Calculated properties

RbCu2VS4 in Ama2 was studied in optPBE-vdW, where its E_f equals -1.0 eV/atom. Ta2WSnTe8 in P3m1 was studied in r2SCAN+rVV10, where its E_f equals -0.2 eV/atom. LaPtAs in P-6m2 was studied in rSCAN, where its E_f equals -1.4 eV/atom. When PtGe (Pnma) is measured, the formation enthalpy is -0.47 eV per atom (by direct synthesis calorimetry). PtGe in P4/nmm was studied in BLYP, where its E_f equals -0.3 eV/atom. argyrodite Li6PO5Cl was studied in RPA@r2SCAN, where its E_f equals -2.4 eV/atom. Nb2WMo in P4/mmm was studied in HSE06 (remark: doubtful: it includes the strain energy of another functional's geometry), where its E_f equals -0.1 eV/atom. Within rVV10, Zr2TiSe3Te3 in P3m1 is found to have an E_f of -1.0 eV/atom. Within r2SCAN, FrYO2 in P63/mmc is found to have an E_f of -2.8 eV/atom.